Simulation summary

When the (11-20) surface of ZrTiCrMn3 (P63mc) is calculated with r2SCAN meta-GGA, the work function is 4.02 eV.
When RuNbSe$_4$ (C2/m, monoclinic) is calculated with r2SCAN+rVV10, the volume is 21.6 Å³/atom.
When VMn$_2$S$_4$ (C2/m, monoclinic) is calculated with r2SCAN+rVV10 (remark: the magnetic order is undecided), the net magnetic moment is 1.00 μB/atom.
When Mo$_2$Mg$_6$O$_9$ (P$\bar{3}$1m, trigonal) is calculated with r2SCAN+U, the bulk modulus is 158 GPa.
When Sr3V2MoGe3 (P21/m) is calculated with r2SCAN meta-GGA, the volume is 24.2 Å³/atom.
We ran r2SCAN+rVV10 on Mo$_3$N$_4$ (Pbcn, orthorhombic) and found that its largest atomic moment is 0.79 μB, its magnetisation is 0.00 T, its size of the spin polarisation at Fermi level is 0.00 % and its lead of parallel spins over the best other order is -98 meV per magnetic atom.
We ran r2SCAN meta-GGA on SnNi$_3$N (Pm$\bar{3}$m, cubic) and found that its calculated band gap is 0.00 eV.
When AgTaS3 (P31) is calculated with r2SCAN meta-GGA, the density is 5.89 g/cm³, the energy above competing phases is -10 meV/atom and the cohesive energy is 4.72 eV/atom. Measurements on AgTaS3 (phase not stated) find a density of 6.82 g/cm³ (orthorhombic, layered).
We ran r2SCAN meta-GGA on the (0 1 0) face of RhPd$_3$Se$_4$ (P2/m, monoclinic) and found that its work function is 5.13 eV.
We ran r2SCAN meta-GGA on Mg$_3$La$_2$N$_4$ (C2/m, monoclinic) and found that its net magnetic moment is 0.00 μB/atom.
We ran r2SCAN meta-GGA on LaF (P6$_3$/mmc, hexagonal) and found that its net magnetic moment is 0.00 μB/atom.
When GeV$_2$S$_4$ (P2$_1$/m, monoclinic) is calculated with r2SCAN meta-GGA, the formation energy is -0.81 eV/atom.
We ran r2SCAN meta-GGA on MoBaO$_3$ (P6$_3$/mmc, hexagonal) and found that its net magnetic moment is 0.00 μB/atom.
We ran r2SCAN+U+rVV10 on MnSeO$_3$ (Pnma, orthorhombic) and found that its volume is 12.2 Å³/atom. In the lab, it shows a volume of 12.33 Å³/atom (diffraction).
We ran the RPA on formation and cohesion (on r2SCAN's orbitals) on IrCo (P$\bar{6}$m2, hexagonal) (remark: from ferromagnetic hcp Co) and found that its formation energy by the RPA is -0.07 eV per atom.
When FeMnCu$_2$O$_4$ (P$\bar{1}$, triclinic) is calculated with r2SCAN+U, the net magnetic moment is 0.00 μB/atom.
We ran r2SCAN+U on TiSrO$_2$ (I4/mmm, tetragonal) and found that its volume is 14.9 Å³/atom.
When SnZrNiO$_6$ (P2$_1$/c, monoclinic) is calculated with r2SCAN+U+rVV10, the density is 5.89 g/cm³, the energy above competing phases is 95 meV/atom and the states at Fermi level is 0.12 per eV per atom.
We ran r2SCAN+U on CoYSr$_2$O$_5$ (P2$_1$, monoclinic) and found that its density is 5.58 g/cm³ and its energy above competing phases is 71 meV/atom.
When ZrCoRh2 (Cmcm) is calculated with r2SCAN meta-GGA, the largest atomic moment is 1.92 μB, the magnetisation is 0.00 T, the size of the spin polarisation at Fermi level is 0.00 % and the lead of parallel spins over the best other order is -20 meV per magnetic atom.
When AuRu$_3$Sc (Cm, monoclinic) is calculated with r2SCAN meta-GGA, the net magnetic moment is 0.00 μB/atom.
When Mn5Co2Al (P4/mmm) is calculated with r2SCAN meta-GGA, the largest atomic moment is 3.59 μB, the magnetisation is 1.51 T, the size of the spin polarisation at Fermi level is 24 % and the lead of parallel spins over the best other order is -124 meV per magnetic atom.
We ran r2SCAN with the coupling to phonons on Ru$_7$B$_3$ (P6$_3$mc, hexagonal) and found that its Sommerfeld coefficient γ in r2SCAN is 43.51 mJ/(mol K²).
We ran r2SCAN meta-GGA on ReN (P6$_3$/mmc, hexagonal) and found that its shear modulus is 251 GPa and its Young's modulus is 629 GPa.
We ran r2SCAN+U on VLa$_2$O$_5$ (P2$_1$/m, monoclinic) and found that its volume is 15.4 Å³/atom.
We ran r2SCAN+rVV10 on WSnO$_5$ (P2$_1$, monoclinic) and found that its formation energy is -2.14 eV/atom.
When VIrO$_3$ (P$\bar{1}$, triclinic) is calculated with r2SCAN+U, the formation energy is -1.71 eV/atom.
When CoAgSnGe2 (P1) is calculated with r2SCAN meta-GGA, the volume is 20.2 Å³/atom.
When Co$_2$FeMn (Pmm2, orthorhombic) is calculated with OFR2, the formation energy is 0.02 eV/atom.
We ran DFT-LDA on YCa$_2$Se (P4/nmm, tetragonal) (compare: mixture) and found that its volume in LDA is 31.23 Å³ per atom and its formation energy in LDA is -0.942 eV per atom.
When GaV2O4 (I-4m2) is calculated with HSE06 hybrid DFT, the calculated band gap is 0.79 eV.
We ran r2SCAN meta-GGA on CsAgI2 (Cmcm) and found that its formation energy is -1.05 eV/atom.